Computed values

Crystal & Symmetry & Case & Method & Volume [Å³ per atom] & lab value \\
\hline
hexagonal LiZnB$_{2}$ & P$\bar{6}$m2 & at 6 GPa & SevenNet-l3i5 (machine-learned potential) & 9.6 & - \\
SbSe2 & C2/c & - & PBEsol & 27.6 & - \\
cubic LiPt$_{7}$ & Fm$\bar{3}$m & - & GFN1-xTB (tight binding) & 15.6 & volume = 14.41 Å³/atom (diffraction) \\
NaAg3I4 & P-43m & - & r²SCAN+D3(BJ) & 36.9 & - \\
orthorhombic In$_{2}$Al$_{2}$PBi$_{3}$ & Pmm2 & -2.4% biaxial strain in the (010) plane & PBEsol & 30.5 & - \\
orthorhombic Sn$_{3}$ZnO$_{4}$ & Amm2 & - & PBE+D3(BJ) & 17.4 & - \\
plattnerite (plumbic oxide) & - & -3% uniaxial strain along [001] & SevenNet-l3i5 (machine-learned potential) & 14.6 & unstrained PbO2 (P42/mnm): volume = 13.87 Å³/atom (diffraction) \\
Li2ZnGe & F-43m & - & AM05 & 14.1 & volume = 14.28 Å³/atom (diffraction) \\
monoclinic Fe$_{3}$Co$_{2}$Pt & P2/m & - & PBE & 12.4 & - \\
monoclinic ordered NiSi$_{0.25}$Ge$_{0.75}$ & Pm & -1% biaxial strain in the (001) plane & r2SCAN & 12.8 & - \\
tetragonal NaLaSn$_{2}$O$_{6}$ & I$\bar{4}$2m & - & SevenNet-0 (machine-learned potential) & 13.3 & - \\
hexagonal Si$_{2}$CGe & P$\bar{6}$m2 & - & rev-vdW-DF2 & 20.5 & - \\
InGaPAs & P-4m2 & +0.75% biaxial strain in the (001) plane & PET-MAD-S 1.6 (machine-learned potential) & 24.4 & - \\
rhombohedral MoCu$_{5}$ & R$\bar{3}$c & -1.5% biaxial strain in the (0001) plane & PET-MAD-S 1.6 (machine-learned potential) & 12.0 & - \\
Sc2InGaO6 & R3 & -1% uniaxial strain along [0001] & SevenNet-0 (machine-learned potential) & 11.7 & - \\
HfMoN2 & P-6m2 & +0.8% uniaxial strain along [1-100] & PET-OMat-S (machine-learned potential) & 12.6 & - \\